First-principles data

GeSi2N4 (Pm), pressure: 4.5 GPa | GFN1-xTB (tight binding) | volume: 11.5 Å³/atom
V2Nb3N5 (I4/mmm), -0.5% equibiaxial strain in (001) | PET-OMat-S (machine-learned potential) | energy relative to the unstrained cell: 1.044 meV/atom | mean in-plane stress, positive in tension: -3.309 GPa
NiCoGeSi (P21), [010] axis strained uniaxially by +3% | DFT (PBEsol) | volume: 11.6 Å³/atom
ordered Ba0.5Sr0.5ZrTe3 (P-6m2) | revPBE (remark: doubtful: it includes the strain energy of another functional's geometry) | formation energy: -1.08 eV/atom
NaICl2 (R-3m) | DFT (PBEsol) | hole mass (harmonic mean over directions): 1.444 m_e
Ti3NbO8 (P2/m), +1% (010) biaxial strain, out-of-plane dimension fixed | DFT (PBEsol) | mean distance to the nearest neighbour: 1.973 Å | shortest distance from Ti to its first shell of neighbours: 1.937 Å | longest distance from Ti to its first shell of neighbours: 2.038 Å
ordered Ge0.625Si0.375 (P3m1) | GFN1-xTB (tight binding) (remark: without LO-TO splitting) | highest zone-center phonon frequency: 427 cm-1
ordered Si0.5Ge0.5 (R3m) | PET-OMat-S (machine-learned potential) | volume: 22.0 Å³/atom
NiP (P63/mmc) | AM05 (remark: without LO-TO splitting) | highest zone-center phonon frequency: 355 cm-1
SnO (P63mc) | r2SCAN+rVV10 | volume: 19.7 Å³/atom; vs experiment: SnO (P4/nmm): volume 17.48 Å³/atom (diffraction)
MgHgSeTe (R3m) | PBE+D3(BJ) | volume: 31.2 Å³/atom
rock-salt InN (Fm-3m) | rVV10 | longitudinal speed of sound in a polycrystal: 5.819 km/s | transverse speed of sound in a polycrystal: 3.374 km/s | elastic Debye temperature: 470.9 K; vs experiment: InN (P63mc): Debye temperature 660 K (298 K)
ordered Mg0.4Cd0.2Hg0.4Te (I-4m2), -3% equibiaxial strain in (110) | DFT (PBE) | hole mass (harmonic mean over directions): 0.166 m_e
rock-salt GeS (Fm-3m), at 2 GPa | DFT (PBEsol) | lattice constant a: 5.284 Å | density: 4.714 g/cm³ | mean distance to the nearest neighbour: 2.642 Å | mean distance from the S site to its 6 nearest neighbours: 2.642 Å; vs experiment: GeS (amorphous) at ambient pressure: density 3.31 g/cm³ (freshly precipitated powder)
Nb4P2O (P-6m2), pressure: 2 GPa | optB88-vdW | density of states within about 0.2 eV of the Fermi level: 0.484 states/eV per atom
Hf2InAgO6 (P4/mmm) | DFT (PBE) | formation energy: -2.13 eV/atom
Ti2CN (R-3m), shear strain of +4.5% between the [0001] and [11-20] directions | PET-OMat-S (machine-learned potential) | energy relative to the unstrained cell: 11.42 meV/atom | shear stress: 8.257 GPa
Ge5C3 (P3m1) | GFN1-xTB (tight binding) | elastic constant C44: 2.46 GPa
W3Gd2Si4 (P21/c) | PBE+U | lattice constant a: 6.871 Å | lattice constant b: 6.949 Å | lattice constant c: 6.822 Å | β of the conventional cell: 109.0 °
B-phase VO2 | DFT (PBEsol) | shortest distance from V to another atom: 1.703 Å
hexagonal FeTe | rSCAN | net magnetic moment: 1.17 μB/atom
Th3Si2 (P4/mbm) | r2SCAN meta-GGA | lattice constant a: 7.855 Å | lattice constant c: 4.169 Å | density: 9.713 g/cm³ | mean distance to the nearest neighbour: 2.874 Å | shortest distance from Th to its first shell of neighbours: 3.102 Å | longest distance from Th to its first shell of neighbours: 3.557 Å; vs experiment: a = 7.835, c = 4.154 Å (diffraction), density 9.8 g/cm³ (X-ray)
SnHfO4 (P-4m2) | DFT (PBE) | calculated band gap: 1.77 eV
monoclinic NiP2, -1.6% equibiaxial strain in (100) | DFT (PBEsol) (remark: without LO-TO splitting) | highest zone-center phonon frequency: 487 cm-1